Task: estimate the r2SCAN+U shifted to the HSE06 gap result for Ac2CoSnO6 in C2/m.
Answer: index of refraction for 589 nm light polarized perpendicular to the bc-plane 2.08, refractive index along the b axis at 589 nm 2.08 and refractive index along the c axis at 589 nm 2.12

Task: estimate the r2SCAN result for TiPaScO6 in P-31c.
Answer: m*_DOS (electrons) 5.9 mₑ, effective conduction band density of states (300 K) 3.6e+20 cm^-3, energy separation to the next conduction band 0.05 eV, hole effective mass 2.2 mₑ, m*_DOS,h 3.3 mₑ and effective density of states at the valence band edge at 300 K 1.5e+20 cm^-3

Q: What does r2SCAN+rVV10 give for ordered K0.5Li0.5NpTe2 in Cmcm?
A: The electric field gradient V_zz at K is 0.79 ×10²¹ V/m², the η of the EFG at K is 0.43, the size of the K NMR quadrupolar coupling C_Q is 1.15 MHz, the highest ν_NQR(K) is 0.591 MHz, the electric field gradient V_zz at Li is -0.048 ×10²¹ V/m² and the η of the EFG at Li is 0.56.

Q: What does r2SCAN+rVV10 give for C8H7BrO3 in P21/c?
A: The ΔE_hull is 240 meV atom⁻¹, the cohesive energy (E_coh) is 4.96 eV/atom and the mass density is 1.97 g/cm^3.

Task: estimate the r2SCAN result for Ru3YBa4O12 in Cm.
Answer: average Bader volume per Ba atom 22.9 Å³, average Bader volume per Y atom 11.7 Å³, average Bader volume per Ru atom 10.0 Å³ and average Bader volume per O atom 13.1 Å³

Task: estimate the r2SCAN result for In3Ti2Sc4N3 in C2/c.
Answer: partial DOS of Sc 3d states at E_F per eV and Sc atom 0.49, partial DOS of Ti 3d states at E_F per eV and Ti atom 0.93, partial DOS of In 5s states at E_F per eV and In atom 0.038, partial DOS of In 5p states at E_F per eV and In atom 0.20 and partial DOS of N 2p states at E_F per eV and N atom 0.043

Q: What does HSE06 give for Ti3FeS6 in P-31c?
A: The minimum electron effective mass m*_e,min over all directions is 0.70 mₑ, the m_e* (heaviest direction) is 1.7 mₑ, the m*_DOS (electrons) is 2.1 mₑ, the effective conduction band density of states (300 K) is 7.7e+19 cm^-3, the hole effective mass is 1.0 mₑ and the effective mass of holes m_h along the lowest-mass direction is 0.90 mₑ.

Task: estimate the r2SCAN result for ordered SrZn2In1.5Al0.5 in P-4m2.
Answer: hyperbolic bandwidth 0.00 eV and interband ε_2 averaged over 800–2500 nm 21

Task: estimate the r2SCAN result for BiIn7Rb2 in P-4m2.
Answer: reflectance dip wavelength 500 nm and reflectivity at the bottom of the spectral dip 49 %

Q: What does r2SCAN+rVV10 give for C13H8F2O in C2/c?
A: The volume per atom is 10 Å³ per atom.
Experiment gives C13H8F2O (C2/c) a volume of 10.87 Å³/atom (295 K, diffraction).

Task: estimate the r2SCAN result for NbYC2 in Pnma.
Answer: formation energy from the elements -0.5 eV/atom

Q: What does r2SCAN+U give for BaNi4O8 in R-3m?
A: The number of 5p electrons per barium atom in filled states is 5.9, the centroid of the occupied Ba 5p PDOS (E_VBM = 0) is -11.74 eV, the number of 3d electrons per nickel atom in filled states is 8.0, the centroid of the occupied Ni 3d PDOS (E_VBM = 0) is -4.15 eV, the number of 2p electrons per oxygen atom in filled states is 4.9 and the centroid of the occupied O 2p PDOS (E_VBM = 0) is -3.83 eV.